Computed values

At the SevenNet-l3i5+D3(BJ) (machine-learned potential) level, CeCuSiH (space group P-3m1) shows an average volume per atom of 14.9 Å³ per atom.
According to GGA-PBEsol, TaNbW5Mo (space group R3m, no. 160) (under biaxial strain of +0.8% in the (0001) plane) has an average volume per atom of 16.2 Å³ per atom.
At the GGA-PBEsol level, Nb3AlC2 (space group P63/mmc, no. 194) shows an average volume per atom of 13.2 Å³ per atom.
When unstrained SiC (24-layer polytype, R3m) is measured, the volume is 10.37 Å³/atom (diffraction). At the MACE-MPA-0 (machine-learned potential) level, 24R-SiC (space group R3m, no. 160) (under biaxial strain of +3.6% in the (0001) plane) shows an average volume per atom of 11.2 Å³ per atom.